Calculated properties

formula & space group & measured & method & volume [Å³ per atom] \\
\hline
monoclinic BaMgSn2Se6 & C2/c, monoclinic & - & r2SCAN & 30.0 \\
orthorhombic TlSn2Sb & Pmmn, orthorhombic & - & r2SCAN+rVV10 & 36.0 \\
orthorhombic calcium zirconate & Cmcm, orthorhombic & CaZrO3 (Pm-3m): volume = 12.99 Å³/atom (diffraction) & r2SCAN & 12.6 \\
alpha-PbO2-type germania & - & GeO2 (P42/mnm): volume = 9.20 Å³/atom (diffraction) & r2SCAN & 9.1 \\